According to r²SCAN+U, tetragonal nickel chromium fluoride Ni2CrF6 (P42/mnm) has a volume per atom of 12 Å^3/atom.
At the r²SCAN+rVV10 level, hexagonal sodium niobium oxide NaNbO2 (P63/mmc) shows a volume per atom of 11 Å^3/atom. In experiments on it, the volume is 11.01 Å³/atom (diffraction).
At the HSE06 level, Ba4FeO5 (Pmmm) shows a volume per atom of 19 Å^3/atom.
At the HSE06 level, TiO2 (Imma) shows a volume per atom of 18 Å^3/atom. Experimentally, TiO2 (P42/mnm) has a volume of 10.41 Å³/atom (diffraction).